Simulation summary

According to r2SCAN, cubic InZnAgPd(110) surface (No. 216) (4.5 Å film) has an average DOS within approximately ±0.2 eV of the Fermi level of 0.458 states/eV per atom.
At the N12-SX level, orthorhombic iridium(III) sulfide(010) surface (No. 60) (12.0 Å film) shows a computed electronic band gap of 0.76 eV.
At the OFR2 level, a neutral niobium-on-platinum antisite defect (next to 12 Pt) in monoclinic Pt7Nb (No. 12) (32-atom cell) shows an average DOS within approximately ±0.4 eV of the Fermi level of 0.715 states/eV per atom.
At the PBEsol level, a neutral Ni vacancy (next to 4 Co, 4 Fe and 4 Pt) in Fe2CoPt3Ni2 (Pmmm) (32-atom cell, from the pure elements) shows an energy of formation of 1.95 eV.
At the MACE-MPA-0 (machine-learned potential) level, sulfur substituting for selenium in tetragonal tin selenide (No. 139) (1 in 18) shows a substitutional energy of 0.00 eV.
At the HSE06+D3(BJ) level, a two-dimensional (2D) nanosheet of orthorhombic GeSbTe (No. 52) (2 layers) shows an ionization potential (IP) of 5.41 eV.
At the MACE-MPA-0 (machine-learned potential) level, Ti5In4 (I4/mmm) shows a lowest optical-branch frequency at the BZ center (negative for an imaginary mode) of -72.01 cm⁻¹.
According to rVV10, a neutral molybdenum-on-selenium antisite defect (site 1 of 4) in trigonal MoTaS2Se2 (No. 156) (36-atom cell) has an average DOS within approximately ±0.4 eV of the Fermi level of 0.492 states/eV per atom.
At the HSE06+D3 level, AlInBr6 (C2) shows a V/N of 30.5 A^3/atom.
At the HSE06 level, monoclinic YSbS3(010) surface (No. 11) (8.1 Å film) shows a surface formation energy of 0.44 J/m^2.
When Nb0.8Ru0.2 (alloy, Im-3m) is measured, the Debye temperature is 330 K. At the MACE-MPA-0 (machine-learned potential) level, monoclinic RuNb4 (No. 12) shows a Hill-averaged shear modulus G_H of 63.48 GPa, an E_Hill of 174.2 GPa, a Poisson's ratio (Voigt–Reuss–Hill average) of 0.372, an isotropic aggregate V_P of 5.858 km s⁻¹, a transverse wave speed c_T in a polycrystalline solid of 2.643 km s⁻¹ and a Debye temperature Θ_D from the average sound velocity of 343.2 K.
According to rev-vdW-DF2, monoclinic Al8Ir2Ge(010) surface (No. 12) (14.2 Å film) has an average DOS within approximately ±0.2 eV of the Fermi level of 0.332 states/eV per atom.
According to optB88-vdW, hexagonal AlCrZrC (No. 187) has an average DOS within approximately ±0.4 eV of the Fermi level of 0.633 states/eV per atom, a spin polarization near the Fermi level of 22.65 % and a max. atomic spin moment m_s of 1.643 μB.
According to PBEsol, a neutral silver vacancy (4-fold site) in tetragonal InAg5F8 (No. 82) (28-atom cell) has a total spin magnetic moment of the cell of 1 μB and a max. atomic spin moment m_s of 0.428 μB.
At the PBEsol level, hexagonal PdSrP(11-20) surface (No. 194) (10.2 Å film) shows a surface formation energy of 1.18 J/m^2.
Measurements on undoped MgTa2O6 (P42/mnm) find a band gap of 4.28 eV (absorption edge in optical transmission). According to HSE06, selenium substituting for oxygen (site 2 of 2) in trirutile magnesium tantalate (1 in 24) has a computed width of the largest electronic gap close to E_F of 3.495 eV and a computed HOMO-LUMO gap of 3.495 eV.